| compound | symmetry | theory | remark | B/G ratio | longitudinal sound velocity [km/s] | sound velocity vT (shear mode) [km/s] | Debye sound velocity vD [km/s] | Debye temperature θD [K] | minimum phonon thermal conductivity [W/m-K] | measured |
|---|---|---|---|---|---|---|---|---|---|---|
| In2Te3 | C2/m | r2SCAN+rVV10 | - | 1.76 | 2.88 | 1.64 | 1.82 | 170 | 0.34 | In2Te3 (F-43m): longitudinal speed of sound = 2.56 km/s, Debye temperature = 159 K (from elastic constants, from sound velocity) |
| BaLu2O4 | Pnma | r2SCAN | - | 1.91 | 5.10 | 2.84 | 3.16 | 383 | 0.99 | - |
| Hf₆C₅N | C2/m | r2SCAN | metallic, and in good metals electrons carry most of the heat | 1.23 | 6.41 | 4.00 | 4.41 | 568 | 1.5 | - |
| Li₃SmBi₂ | P3̄m1 | r2SCAN | metallic, and in good metals electrons carry most of the heat | 1.30 | 3.44 | 2.12 | 2.34 | 244 | 0.52 | - |
| TaSnSb | Fddd | r2SCAN | metallic, and in good metals electrons carry most of the heat | 1.50 | 4.61 | 2.74 | 3.03 | 322 | 0.71 | - |
| Rb₂(N₃)I | P4/mbm | r2SCAN+rVV10 | - | 1.65 | 3.10 | 1.80 | 1.99 | 202 | 0.43 | - |
| SrLa11 | P6/mmm | r2SCAN | metallic, and in good metals electrons carry most of the heat | 1.61 | 2.68 | 1.56 | 1.73 | 152 | 0.28 | - |
| Mo9Se11 | P63/m | r2SCAN | metallic, and in good metals electrons carry most of the heat | 2.24 | 3.13 | 1.65 | 1.85 | 191 | 0.43 | - |
| TiTa₂Pt | P4₂/mmc | r2SCAN | metallic, and in good metals electrons carry most of the heat | 1.88 | 5.02 | 2.80 | 3.12 | 363 | 0.90 | - |
| Fe6GaSi | P4/mmm | r2SCAN | metallic, and in good metals electrons carry most of the heat | 2.37 | 5.95 | 3.09 | 3.46 | 452 | 1.3 | - |
| La3InC | Pm-3m | r2SCAN | metallic, and in good metals electrons carry most of the heat | 1.51 | 4.22 | 2.50 | 2.77 | 269 | 0.54 | - |
| La₄Al₃Sn | Pmm2 | r2SCAN | metallic, and in good metals electrons carry most of the heat | 1.80 | 4.13 | 2.33 | 2.60 | 247 | 0.50 | - |
| Ca₃YRh₈ | R3m | r2SCAN | metallic, and in good metals electrons carry most of the heat | 2.51 | 5.21 | 2.66 | 2.98 | 341 | 0.87 | - |
| GdFeO3-type BiMnO₃ | - | r2SCAN+U | - | 2.47 | 5.20 | 2.67 | 2.99 | 387 | 1.1 | - |
| Fe₂HfSnO₆ | P1 | r2SCAN+U | - | 2.41 | 6.36 | 3.29 | 3.68 | 483 | 1.4 | - |
| SrAu₂Te₂ | P3̄m1 | r2SCAN+rVV10 | metallic, and in good metals electrons carry most of the heat | 2.64 | 2.78 | 1.40 | 1.57 | 151 | 0.33 | - |
| TiPdCuAl | F-43m | r2SCAN | metallic, and in good metals electrons carry most of the heat | 3.23 | 5.65 | 2.65 | 2.98 | 366 | 1.0 | - |
| AuSiAs | C2 | r2SCAN | - | 1.99 | 4.24 | 2.33 | 2.59 | 281 | 0.66 | - |
| La₈RhIn₂ | C2/m | r2SCAN | metallic, and in good metals electrons carry most of the heat | 2.82 | 3.00 | 1.47 | 1.65 | 155 | 0.33 | - |
| TiTaCo2Ir2Zn2 | P-4m2 | r2SCAN | metallic, and in good metals electrons carry most of the heat | 2.80 | 4.91 | 2.41 | 2.71 | 337 | 0.95 | - |
| Zr₄Rh₃Pd | Pm | r2SCAN | metallic, and in good metals electrons carry most of the heat | 4.40 | 4.74 | 1.98 | 2.24 | 253 | 0.70 | - |
| Sr₂Fe₃O₃Se₂ | Pbam | r2SCAN | - | 1.96 | 4.96 | 2.73 | 3.04 | 361 | 0.92 | - |
| CaMgCo₂F₈ | Cmmm | r2SCAN+U | - | 3.05 | 6.18 | 2.95 | 3.32 | 427 | 1.3 | - |
| LaAuAl₄Si₂ | R3̄m | r2SCAN | metallic, and in good metals electrons carry most of the heat | 1.73 | 5.63 | 3.22 | 3.58 | 390 | 0.90 | - |
| stannite-type Cu₂CoSnS₄ | - | r2SCAN | - | 2.39 | 5.12 | 2.65 | 2.97 | 329 | 0.80 | longitudinal speed of sound = 4.398 km/s (stannite, ceramic, 97% dense, 300 K, ultrasonic), transverse speed of sound = 2.289 km/s (stannite, ceramic, 97% dense, 300 K, ultrasonic), mean speed of sound = 2.562 km/s (polycrystal, 97% dense, ultrasonic), Debye temperature = 276.4 K (stannite, ceramic, 97% dense, 300 K, from elastic constants, ultrasonic) |
| SrV₄O₉ | P4/n | r2SCAN+U | - | 1.38 | 5.26 | 3.19 | 3.52 | 443 | 1.2 | - |
| NbMn₂P₁₂ | C2/c | r2SCAN | - | 1.19 | 8.34 | 5.25 | 5.78 | 699 | 1.7 | - |
| Mg₄Ir₃Cu | I4/mmm | r2SCAN | metallic, and in good metals electrons carry most of the heat | 2.22 | 4.56 | 2.42 | 2.71 | 328 | 0.87 | - |
| LuZn₂ | Imma | r2SCAN | metallic, and in good metals electrons carry most of the heat | 1.53 | 4.09 | 2.42 | 2.68 | 301 | 0.71 | - |
| Sc₂IrPd₃Si₄ | P4̄m2 | r2SCAN | metallic, and in good metals electrons carry most of the heat | 3.13 | 5.61 | 2.65 | 2.99 | 353 | 0.96 | - |
| Sc₄NiPt₃ | Pmmm | r2SCAN | metallic, and in good metals electrons carry most of the heat | 3.06 | 4.52 | 2.16 | 2.43 | 280 | 0.74 | - |
| NaIn(IO₃)₄ | P2₁/c | r2SCAN+rVV10 | - | 1.74 | 3.75 | 2.14 | 2.38 | 288 | 0.74 | - |